compound & symmetry & functional & result & observed \\
\hline
KCuZrSe$_{3}$ & Cmcm & HSE & theoretical lowest direct bandgap 1.02 eV; density 4.84 g/cc & band gap = 0.9 eV (powder, diffuse reflectance) \\
LiLuS$_{2}$ & R$\bar{3}$m & HSE & theoretical electronic band gap 2.97 eV & - \\
MgAl$_{2}$H$_{8}$ & C2 & vdW-DF-cx & V/N 10.4 A^3/atom & - \\
RbPt$_{2}$Se$_{3}$ & R$\bar{3}$m & GGA-PBE & density 6.96 g/cc; cohesive energy 3.94 eV/atom & - \\
LiPbAcO$_{4}$ & P4/nmm & HSE & theoretical electronic band gap 1.69 eV & - \\
AgBaPrSe$_{3}$ & Cmcm & GGA-PBE & heat of formation -1.56 eV/atom & - \\
celestine (SrSO$_{4}$) & Pnma & r²SCAN & density 3.96 g/cc; energy relative to competing phases -324 meV per atom; cohesive energy 5.11 eV/atom & density = 3.96 g/cm³ (α, rhombic, 293 K) \\
Y$_{2}$O$_{2}$Se & P$\bar{3}$m1 & r²SCANh & theoretical lowest direct bandgap 3.46 eV; density 5.56 g/cc & - \\
alpha-anhydrous cadmium sulfate & Pmn2$_{1}$ & r²SCANh & magnetization M 0.00 μB/atom & - \\
RbPbF$_{3}$ & I4/mcm & HSEsol & heat of formation -2.52 eV/atom & - \\
MnRuAs & Ima2 & r²SCAN & heat of formation -0.39 eV/atom & - \\
CaSnSe$_{2}$ & R$\bar{3}$m & r²SCAN+rVV10 & density 4.91 g/cc; energy relative to competing phases 73 meV per atom; cohesive energy 4.11 eV/atom & - \\
PbAu2SeS & P41 & r²SCAN+rVV10 & magnetization M 0.00 μB/atom & - \\
Cs2PdICl5 & I4mm & r²SCAN & heat of formation -1.36 eV/atom & - \\
CsCdSb & P6$_{3}$/mmc & HSEsol & theoretical electronic band gap 0.73 eV & - \\
GaAlO$_{3}$ & R$\bar{3}$ & r²SCAN & density 5.30 g/cc; energy relative to competing phases 13 meV per atom; cohesive energy 5.68 eV/atom & - \\
V2SiB2 & P63/mmc & r²SCAN & magnetization M 0.00 μB/atom & - \\
NiCo$_{2}$TiO$_{5}$ & P1 & r²SCAN+U & density 5.43 g/cc; energy relative to competing phases 106 meV per atom & - \\
LaYF$_{6}$ & Pmn2$_{1}$ & r²SCAN & density 5.39 g/cc; energy relative to competing phases 22 meV per atom; cohesive energy 6.14 eV/atom & - \\
ThLi$_{2}$F$_{6}$ & No. 87 & HSE & theoretical lowest direct bandgap 9.54 eV; density 4.46 g/cc; energy relative to competing phases 78 meV per atom & - \\
Fe$_{2}$NiAl & P4$_{2}$/mmc & GGA-PBE & V/N 11.8 A^3/atom & - \\
TlPrHgTe$_{3}$ & R3m & r²SCAN+rVV10 & modulus of elasticity in shear 12 GPa; Young's modulus 32.4 GPa & - \\
FeF$_{2}$·2H$_{2}$O & C2/m & r²SCAN+rVV10 & heat of formation -1.51 eV/atom & - \\
Y$_{2}$Zn$_{3}$N$_{4}$ & P3m1 & r²SCAN & heat of formation -0.92 eV/atom & - \\